compound & space group & functional & atomic volume [Å³/atom] & lab value \\
\hline
orthorhombic SiS2 & Ibam & HSE06+D3 & 23 & volume = 24.96 Å³/atom (diffraction) \\